Simulation summary

zinc blende ZnS, +4.5% shear strain between [110] and [001] by HSE06 -> calculated direct band gap 3.236 eV; vs experimental value: unstrained ZnS (zincblende, F-43m): band gap 3.8 eV (direct)
Cu2CdSiSTe2Se (space group Cm, monoclinic), +3.6% shear strain between [100] and [010] by DD-r2SCANH -> calculated direct band gap 1.296 eV
SnGeSb2S5 (space group R3m) by HSE06 -> calculated direct band gap 0.214 eV
MgZrIrAl (space group F-43m, cubic) by GW (G0W0@PBE) -> calculated direct band gap 1.603 eV
TiGeO4 (space group Cmmm), +1.5% uniaxial strain along [001] by HSE06 -> calculated direct band gap 2.831 eV
AlNbO4 (space group Pnc2, orthorhombic) by HSE06 -> calculated direct band gap 5.024 eV
InGa2As3 (space group C2/m), on the lattice of InGa2P3 by HSE06 -> calculated direct band gap 0.927 eV
HgZnSSe (space group P3m1, trigonal), +3% biaxial strain in the (0001) plane, other dimensions held by HSE06 -> calculated direct band gap 0.758 eV
TeBr3 (space group Cm, monoclinic), at 0.5 GPa by optB88-vdW -> calculated direct band gap 1.620 eV
BaSrSe2O6 (space group R-3, rhombohedral), +1% uniaxial strain along [1-100] by LDA -> calculated direct band gap 4.268 eV
GeSbSe3 (space group R-3, rhombohedral), +1% uniaxial strain along [1-100], other dimensions held by HSE06+D3(BJ) -> calculated direct band gap 0.366 eV, total energy per atom referenced to zero strain 0.679 meV per atom, stress along the uniaxial loading direction (positive for tension) 0.860 GPa
SrCa4CdSe6 (space group C2/m), -1.2% biaxial strain in the (010) plane by r2SCAN -> calculated direct band gap 2.521 eV
SrPtO3 (space group P63mc) by PBEsol -> calculated direct band gap 1.996 eV
zinc blende MgTe, +0.8% uniaxial strain along [001] by LDA -> calculated direct band gap 2.167 eV; vs experimental value: unstrained MgTe (F-43m): band gap 3.5 eV (quoted in the Experimental column of Table 1)
As4Se5 (space group P21/m), on the lattice of As4S5 by LDA -> calculated direct band gap 0.761 eV
Mg2ZnO3 (space group Immm, orthorhombic) by r2SCANh -> calculated direct band gap 5.242 eV
In2Al2P3Sb (space group R3m), +2% biaxial strain in the (11-20) plane, other dimensions held by GW (G0W0@r2SCAN) -> calculated direct band gap 1.001 eV
MgCdSTe (space group Pmm2, orthorhombic), -4.5% biaxial strain in the (001) plane by revPBE0 -> calculated direct band gap 2.519 eV
Au2S (space group Pn-3m, cubic) by QSGW -> calculated direct band gap 3.969 eV
LuAlSi2O7 (space group C2, monoclinic) by PBE0 -> calculated direct band gap 7.487 eV
ilmenite-type MgGeO3 (space group R-3), -3% uniaxial strain along [0001] by HSE06 -> calculated direct band gap 5.950 eV; vs experimental value: unstrained MgGeO3 (Pbca): optical gap 5.68 eV (polycrystal, 295 K, diffuse reflectance)
HgAlSCl (space group P3m1, trigonal) by HSE06+D3 -> calculated direct band gap 2.525 eV
Ca4SbTe2Cl (space group I4/mmm, tetragonal) by HSE12s+SOC -> calculated direct band gap 1.829 eV
trigonal Se, +3.38% shear strain between [0001] and [1-100] by HSE06+D3(BJ) -> calculated direct band gap 1.608 eV, total energy per atom referenced to zero strain 2.950 meV per atom, shear stress 1.143 GPa; vs experimental value: unstrained Se (P3221): smallest direct gap 1.95 eV (at an unstated temperature)
Rb3CdH5 (space group I4/mcm) by HISS -> calculated direct band gap 4.652 eV
CuCdAlS3 (space group Cm), +2% biaxial strain in the (001) plane by DSH -> calculated direct band gap 2.627 eV
Zr2Pt2AlSb (space group I-42d, tetragonal) by TASK -> calculated direct band gap 1.438 eV
InGa2Al3As6 (space group P3m1, trigonal) by HSE06 -> calculated direct band gap 1.221 eV
ScVO4 (space group P2/c, monoclinic), -2.4% uniaxial strain along [010] by PBEsol -> calculated direct band gap 2.090 eV; vs experimental value: unstrained ScVO4 (I41/amd): optical gap 3.49 eV (77 K, lowest band of the luminescence excitation spectrum)
InGeSbSe4 (space group R3m, rhombohedral), +6.75% shear strain between [11-20] and [0001] by r2SCANh -> calculated direct band gap 0.377 eV
cubic KZnF3, +3% biaxial strain in the (001) plane by GW (G0W0@r2SCAN) -> calculated direct band gap 9.232 eV
B2NP (space group Pmc21), +3.6% biaxial strain in the (001) plane, other dimensions held by r2SCAN0 -> calculated direct band gap 2.641 eV